Simulation summary

With SG4, we obtain for FrICl2 in R-3m a V/N of 36.5 Å³ per atom.
Calculations on the (100) face of W2Mo8Cr in C2/m (15.3 Å film) with MACE-MPA-0 (machine-learned potential) yield a specific surface energy of 3.50 J/m^2.
With PBEsol, we obtain for the (10-10) face of GaF3 in R-3c (7.2 Å film) (remark: doubtful: two programs disagree under PBEsol) a specific surface energy of 0.71 J/m^2.
With optB88-vdW, we obtain for Mg2Cu in Fddd a N(E) within ~0.4 eV of E_F of 0.326 states/eV per atom.
With PBEsol, we obtain for a neutral Au monovacancy (VAu) in CsK3Au2Sb2 in Pm (32-atom cell, from the pure elements) (remark: doubtful) a defect formation enthalpy ΔH_f of 1.15 eV.
With PBEsol, we obtain for ScInGaAlO6 in R3 an electron band mass of 0.33 m₀.
Calculations on YSc2Cu in Cmcm with HSE06 yield a N(E) within ~0.2 eV of E_F of 0.585 states/eV per atom.
With r²SCAN, we obtain for Cd at the Ca position (CdCa) in CaSc2Pt3 in P4/mmm (1 in 4) a substitutional energy of 0.95 eV.
Calculations on a neutral O vacancy (site 4 of 8) in Mg3Sn5O8 in Pm (32-atom cell, from the pure elements) with LDA (remark: doubtful: it includes the strain energy of another functional's geometry) yield a defect formation enthalpy ΔH_f of 4.74 eV.
With PET-OMat-S (machine-learned potential), we obtain for a neutral La monovacancy (VLa) in LaYCu2 in P4/mmm (32-atom cell, from the pure elements) a defect formation enthalpy ΔH_f of 1.57 eV.
With r²SCAN, we obtain for a neutral Hf monovacancy (VHf) (site 1 of 2) in Hf4ZnC2Sb in P-6m2 (32-atom cell, from the pure elements) a defect formation enthalpy ΔH_f of 3.48 eV.
Calculations on As at the Ge position (AsGe) in HfPtGe in Pnma (1 in 8) with TPSS yield a calculated highest occupied to lowest unoccupied eigenvalue gap of 0.000 eV.
Calculations on AgCu4Zn5 in P4/mmm with r²SCAN+SOC (remark: doubtful: it includes the strain energy of another functional's geometry) yield a ΔH_f of -0.09 eV per atom.
Calculations on a neutral K monovacancy (VK) (12-fold site) in K3BiAs6Se12 in P-3 (44-atom cell, from the pure elements) with PET-OMat-S+D3(BJ) (machine-learned potential) yield a defect formation enthalpy ΔH_f of 3.04 eV.
With rev-vdW-DF2, we obtain for As2Se3 in C2/m a V/N of 24.1 Å³ per atom. Experiment gives it a volume of 23.13 Å³/atom (diffraction).
Calculations on Sb substituting for Te in Cd2HgSe2Te in P3m1 (1 in 4) with PBEsol (remark: doubtful: the moment doesn't fit the electron count, so bands are partly filled on this k-mesh) yield a net magnetic moment of the simulation cell (spin only) of 0.666 μ_B and a largest atomic spin magnetic moment of 0.129 μ_B.
With r²SCAN+rVV10, we obtain for the (100) surface of VFePtPd in I-4m2 (7.5 Å film) (remark: doubtful: it includes the strain energy of another functional's geometry) a specific surface energy of 2.78 J/m^2.
With vdW-DF-C09, we obtain for a neutral W antisite on the Y site (WY) in YWO4 in Cmmm (24-atom cell) a N(E) within ~0.4 eV of E_F of 0.442 states/eV per atom.
Calculations on Mn at the Al position (MnAl) in B2 RuAl in Pm-3m (1 in 16) with r²SCAN yield an a of 2.982 Å, an average of the 8 shortest interatomic distances from the doping site of 2.566 Å and a change in average atomic volume of -0.064 %.
Calculations on As substituting for Sb (site 1 of 3) in hexagonal Sb2Te in P-3m1 (1 in 24) with r²SCAN+D3(BJ) yield a substitutional energy of 0.12 eV.
With HSE06, we obtain for Sc2MoO6 in I-42m a V/N of 12.2 Å³ per atom.
Calculations on Al2SnSe in I-42d with HSE06 yield a calculated density of 3.892 g/cm^3, a mean nearest-neighbour (NN) spacing of 2.577 Å, an a of 5.963 Å, a c of 12.08 Å and a mean interatomic distance between tin and its 4 nearest neighbouring atoms of 2.626 Å.
With r²SCAN+SOC, we obtain for Sb at the Sn position (SbSn) in A15 Ta3Sn (1 in 16) a N(E) within ~0.4 eV of E_F of 0.909 states/eV per atom.
Calculations on Si at the As position (SiAs) in Tl2BiAsTe4 in P2/m (1 in 4) with r²SCAN+SOC (remark: doubtful: it includes the strain energy of another functional's geometry) yield a substitutional energy of 0.56 eV.